crystal; symmetry; system; measured; functional; volume [Å³/atom]
SrMg2H6; P4/mmm; -; -; r²SCAN; 12.7
MgCuAl; Imma; at 10 GPa; -; r2SCAN+D3(BJ)-ATM; 14.1
Ba3Hf2O7; I4/mmm, No. 139; -0.75% equibiaxial strain in (100); -; GGA-PBEsol; 15.4
HfZr3Ga4Sb4; I4mm, No. 107; -; -; HSE06; 21.6
brookite (TiO2); -; -; volume 10.72 Å³/atom (diffraction); GFN1-xTB (tight binding); 9.6
Na2MnSnS4; I-4, No. 82; +3% equibiaxial strain in (001); -; r²SCAN; 25.1
AgScSiSe4; I-4, No. 82; -; -; HSE06; 26.4
K2CdGeSe4; I-4, No. 82; -; -; SevenNet-0+D3(BJ) (machine-learned potential); 29.3